Simulation summary

Calculations on GaNb3O9 (Pmc21) with r²SCAN yield a cell volume per atom of 12.1 Å³ per atom.

Calculations on BiLuSe2 (R-3m) with r²SCAN+rVV10 yield a cell volume per atom of 29.3 Å³ per atom.

With HSE, we obtain for BaF4Fe (Cmc21) a cell volume per atom of 15.6 Å³ per atom. In the lab, it shows a volume of 15.33 Å³/atom (diffraction).

With r²SCAN, we obtain for BiO4Sc (P2/c) a cell volume per atom of 12.6 Å³ per atom.